Simulation summary

CN<sub>2</sub>S<sub>2</sub>Cl (space group Cmmm) / r²SCAN+D4 / volume 24.0 Å³ per atom [measured: CN2S2Cl (P21/c): volume = 18.68 Å³/atom (180 K, diffraction)]
K35F39 (space group P-1) / r²SCAN+rVV10 / volume 19.2 Å³ per atom
RbCuO (rubidium copper oxide) (space group R-3c) / DFT-PBE / volume 23.5 Å³ per atom [measured: RbCuO (I4/m): volume = 22.12 Å³/atom (diffraction)]
Al<sub>3</sub>CrO<sub>6</sub> (aluminum chromium oxide) (space group Cmc2<sub>1</sub>) / r²SCAN+U / largest atomic moment 2.37 μB / magnetisation 0.00 T / lead of parallel spins over the best other order -24 meV per magnetic atom
Sc4Fe2AlSi3 (space group Cm) / DFT (r2SCAN) / energy of formation -0.60 eV per atom
Li<sub>3</sub>Ru<sub>6</sub>Zn<sub>2</sub>P<sub>6</sub> (lithium ruthenium zinc phosphide) (space group I4mm) / DFT (r2SCAN) / energy of formation -0.65 eV per atom
La5Fe2B6 (space group R-3m) / DFT (r2SCAN) / calculated band gap 0.00 eV
NaVF<sub>3</sub> (sodium vanadium fluoride) (space group Fddd) / r²SCAN+rVV10 / largest atomic moment 2.24 μB / magnetisation 0.00 T / lead of parallel spins over the best other order -44.7 meV per magnetic atom
Os-Zr-Al compound Os<sub>2</sub>ZrAl (space group Fm-3m) / DFT (r2SCAN) / net moment 0.00 μB per atom
Ti-Fe-Zn compound Ti<sub>6</sub>Fe<sub>2</sub>Zn (space group I4/mmm) / r²SCAN+rVV10 / volume 14.6 Å³ per atom
LuCo<sub>5</sub>P<sub>3</sub> (lutetium cobalt phosphide) (space group Pnma) / DFT (r2SCAN) / volume 11.8 Å³ per atom
K<sub>2</sub>MnS<sub>2</sub> (potassium manganese sulfide) (space group Ibam) / DFT (r2SCAN) / density 2.45 g/cm³ / energy above competing phases -41 meV/atom / cohesive energy 3.52 eV/atom
UMgCoIr5 (space group P4/mmm) / DFT-PBE / energy of formation -0.37 eV per atom
TiFeAs (titanium iron arsenide) (space group P4/nmm) / DFT (r2SCAN) / energy of formation -0.68 eV per atom
GdCu4Au (space group F-43m) / DFT (r2SCAN) / largest atomic moment 7.06 μB / magnetisation 0.95 T / size of the spin polarisation at Fermi level 29 % / lead of parallel spins over the best other order 0.0 meV per magnetic atom
TiSb<sub>2</sub>S<sub>5</sub> (space group P2) / vdW-DF-cx / density 3.53 g/cm³ / energy above competing phases 220 meV/atom
AlPO<sub>4</sub> (space group I-4) / r²SCAN0 / calculated band gap 8.77 eV [measured: AlPO4 (phase not stated): optical gap = 8.1 eV]
BeFe(BF<sub>4</sub>)F<sub>3</sub> (space group P1) / PBEsol+U+V (U and V by linear response) / largest moment of an atom by PBEsol+U+V 3.38 μB
KNa<sub>2</sub>TlBr<sub>4</sub> (potassium sodium thallium bromide) (space group R-3m) / r²SCAN+rVV10 / volume 30.3 Å³ per atom
OsO<sub>2</sub> (osmium oxide) (space group Pa-3) / DFT (r2SCAN) / calculated band gap 0.00 eV
monoclinic TlSO3Cl (space group P2_1/m) / rev-vdW-DF2 / net moment 0.00 μB per atom
Rb<sub>2</sub>OsO<sub>4</sub> (rubidium osmium oxide) (space group P-62m) / DFT (r2SCAN) / net moment 0.29 μB per atom
Mg4CdPb (space group Amm2) / DFT (r2SCAN) / volume 23.0 Å³ per atom
Na2SiTeO6 (space group R3) / DFT (r2SCAN) / net moment 0.00 μB per atom
La2CdPtO6 (space group P21/c) / r²SCAN+rVV10 / net moment 0.00 μB per atom
La-Ni-Zn compound La<sub>2</sub>Ni<sub>9</sub>Zn<sub>8</sub> (space group R-3m) / DFT (r2SCAN) / volume 14.0 Å³ per atom
Nb<sub>2</sub>N<sub>3</sub> (niobium nitride) (space group Pnma) / DFT-PBE / density 7.51 g/cm³ / energy above competing phases 51 meV/atom / cohesive energy 6.88 eV/atom / states at Fermi level 0.27 per eV per atom
NaBiTi<sub>2</sub>O<sub>6</sub> (sodium bismuth titanium oxide) (space group Pmc2<sub>1</sub>) / an optimally tuned hybrid (PBE-based, with a spin-orbit correction) / calculated excess of the least direct gap over the band gap, by the optimally tuned hybrid 0.12 eV
RbLiBeF<sub>4</sub> (rubidium lithium beryllium fluoride) (space group P31c) / DFT (r2SCAN) / net moment 0.00 μB per atom
triclinic hilgardite (Ca<sub>2</sub>B<sub>5</sub>O<sub>9</sub>Cl·H<sub>2</sub>O) (space group P1) / hybrid DFT (HSE06) / calculated least direct gap 7.07 eV
LiPbH<sub>3</sub> (lithium lead hydride) (space group Pm-3m), share: 50 / HSE06 with 50% exact exchange / band gap by HSE06 with 50% exact exchange 0.50 eV
K<sub>2</sub>Ag<sub>2</sub>F<sub>5</sub> (potassium silver fluoride) (space group P2<sub>1</sub>/m) / DFT (r2SCAN) / largest atomic moment 0.28 μB / magnetisation 0.00 T / size of the spin polarisation at Fermi level 0.0 % / lead of parallel spins over the best other order -7 meV per magnetic atom